Computed values

We ran GGA-PBEsol on In$_2$CdS$_4$ (#227) (with the lattice vectors of MgIn$_2$S$_4$) and found that its direction-averaged hole mass m$_h$ (harmonic mean) is 0.906 m0. As measured, unstrained In2CdS4 (Fd-3m) has a hole mass of 0.3 m_e.

We ran HSE06@PBE on α-TeO$_2$ and found that its theoretical minimum direct band gap is 4.171 eV. As measured, it has a smallest direct gap of 3.79 eV (alpha-TeO2 (paratellurite), powder, diffuse reflectance spectroscopy).

We ran r²SCAN on TiGe$_2$ (#71) and found that its density of electronic states g(E) within roughly 0.2 eV on either side of the Fermi level is 0.518 states/eV per atom, its average electron speed at the Fermi level is 6.068 10⁵ m/s and its ΔE (vs. Fddd phase) is 169.0 meV atom⁻¹.

We ran MEAM (force field) on PdCo$_2$ (#71) (-1.5% biaxial strain parallel to (001)) and found that its strain-induced change in total energy is 7.152 meV atom⁻¹ and its average in-plane normal stress (+ tensile, − compressive) is -6.103 GPa.

We ran GGA-PBE on SnCdO$_3$ (#12) (uniaxial strain ε = -2.4% along [010]) and found that its V/N is 14.3 Å³/atom.

We ran LDA on Mo$_2$S$_3$Se (#164) (+3% biaxial strain in (0001), no Poisson relaxation) and found that its effective mass of electrons is 0.58 m0.

When a nanosheet of Ta$_2$PdS$_3$Se$_3$ is calculated with GGA-PBE (remark: doubtful), the work function φ is 5.32 eV.

We ran MACE-MPA-0 (machine-learned potential) on Ir4SiGe (P-6m2) and found that its V/N is 14.2 Å³/atom.